DD-r²SCANH with spin-orbit coupling gives Zn2SiO4 (space group R-3) an excess of the smallest direct bandgap over the fundamental bandgap at the DD-r2SCANH level of 0.00 eV.
r2SCAN predicts that the (112) face of Ag6ZnGa (space group P4/mmm) has a surface energy γ of 0.86 J/m^2.
the study of adsorption in HSE06 (starting from r²SCAN's structures) predicts that the (010) face of CuBeGaTe3 (space group Cm) (slab: large) (remark: at this coverage) has an E_ads(H) from HSE06 of 0.75 eV.
r2SCAN gives the (101) surface of ZrGe (space group Cmcm) a surface energy γ of 1.19 J/m^2.
r2SCAN gives YSc2N3 (space group C2/m) an enthalpy of formation of -2.05 eV atom⁻¹.
r²SCAN+rVV10 gives K2AgVSe4 (space group Fddd) a V/N of 28.0 Å³ per atom. In experiments on K2AgVSe4 (Fddd), the volume is 28.67 Å³/atom (diffraction).
r2SCAN predicts that the (111) face of TiNiRh2 (space group P4/mmm) has an electron work function of 4.73 eV.
r2SCAN gives the (01-12) face of Ba4SrHf5O15 (space group R-3m) a surface energy γ of 1.35 J/m^2.
r²SCAN+U gives TiV2O5 (space group C2/c) a bulk modulus B of 210 GPa.
r2SCAN gives zircon-type NbBO4 a crystallographic density Dx of 5.23 g cm⁻³, a formation energy ΔEcp relative to the most competing phases of -53 meV/atom and a cohesive energy of 6.80 eV atom⁻¹. As measured, NbBO4 (I41/amd) has a density of 5.27 g/cm³ (zircon type, X-ray density).
r2SCAN gives CaW5B18 (space group P3m1) a bulk modulus B of 211 GPa.
the study of a defect (r²SCAN, against HSE06's band edges, with one trapped carrier's self-interaction removed) predicts that beryllium at the aluminum position in ScAl3N4 (space group Amm2) has a defect formation energy (DFE) with EF at the center of the band gap, under defect-favoring growth conditions of 1.77 eV.
r²SCAN, against HSE06's band edges gives N on O's site in YSc3O6 (space group P21/m) a donor ionization energy of 2.67 eV, an EA − EV of 1.87 eV and a depth of the defect's deepest level from the nearer band edge of 1.87 eV.
r2SCAN gives a dilute N solute in Ti5VC4 (space group C2/m) an enthalpy of solution of N substituting for C of -3.75 eV, a ΔH_sol(N on C site) at saturation of 0.23 eV and a volume change per N atom substituting for C of -1.6 Å^3.
r2SCAN predicts that Cu2CdSiO4 (space group Pc) has an enthalpy of formation of -1.52 eV atom⁻¹.
r²SCAN+rVV10 predicts that MgRuGe (space group Pnma) has a net magnetization of 0.00 μ_B/atom.
r²SCAN+rVV10 gives the (100) surface of Pb4Sn11TaTe16 (space group Cm) a surface energy γ of 0.39 J/m^2.
r2SCAN gives the (10-11) face of Pd4PbSb3 (space group P-6m2) a surface energy γ of 0.79 J/m^2.
r2SCAN predicts that the (11-21) face of Gd3WO6(BO3) (space group P63) has a surface energy γ of 1.07 J/m^2.
the RPA on parting layers (on PBEsol's orbitals, with r²SCAN+rVV10's spacing and relaxation) predicts that PbAc2I2 (space group R-3m) has an exfoliation energy in the random phase approximation of 8.3 meV Å⁻².
r2SCAN gives Ta3AlB8 (space group P6/mmm) a crystallographic density Dx of 10.09 g cm⁻³, a formation energy ΔEcp relative to the most competing phases of 87 meV/atom, a cohesive energy of 6.94 eV atom⁻¹ and an electronic density of states at the Fermi level N(EF) of 0.23 per eV per atom.
r2SCAN gives Hf7IrO16 (space group P1) a crystallographic density Dx of 10.47 g cm⁻³, a formation energy ΔEcp relative to the most competing phases of 91 meV/atom and a cohesive energy of 7.40 eV atom⁻¹.
r²SCAN+rVV10 gives HgSnF6 (space group R-3) a crystallographic density Dx of 6.19 g cm⁻³, a formation energy ΔEcp relative to the most competing phases of -23 meV/atom and a cohesive energy of 3.48 eV atom⁻¹.
the study of a defect (r²SCAN, against HSE06's band edges) predicts that arsenic at the selenium position in CuAl5Se8 (space group F-43m) has a defect formation energy (DFE) with EF at the center of the band gap, under defect-favoring growth conditions of 0.75 eV.